DFT results

Calculations on Ag3SeI (Cc) with PBE yield a volume of 26 Å3/atom.
Calculations on LuNaF4 (I41/amd) with r²SCAN yield a volume of 13 Å3/atom.
Calculations on PdCaNaH6 (F-43m) with r²SCAN yield a volume of 10 Å3/atom.
With PBEsol, we obtain for Co2SmN2 (I4/mmm) a volume of 11 Å3/atom.
With r²SCAN, we obtain for TiPb3O6 (Pm) a volume of 15 Å3/atom.
Calculations on AlCdSbTe (R3m) with r²SCAN yield a volume of 32 Å3/atom.
Calculations on FeNi5Li2O8 (Cmmm) with r²SCAN+U yield a volume of 9 Å3/atom.
Calculations on Bi2ClF5 (Cm) with vdW-DF-cx yield a volume of 16 Å3/atom.
Calculations on Cr2N (P-31m) with r²SCAN yield a volume of 10 Å3/atom. In the lab, it shows a volume of 9.97 Å³/atom (diffraction).
Calculations on CdCuRbI6 (P2) with r²SCAN+rVV10 yield a volume of 42 Å3/atom.
With PBEsol, we obtain for ordered LaAs0.25P0.75 (Pm-3m) a volume of 27 Å3/atom.
Calculations on Al4MgCa (F-43m) with r²SCAN yield a volume of 20 Å3/atom.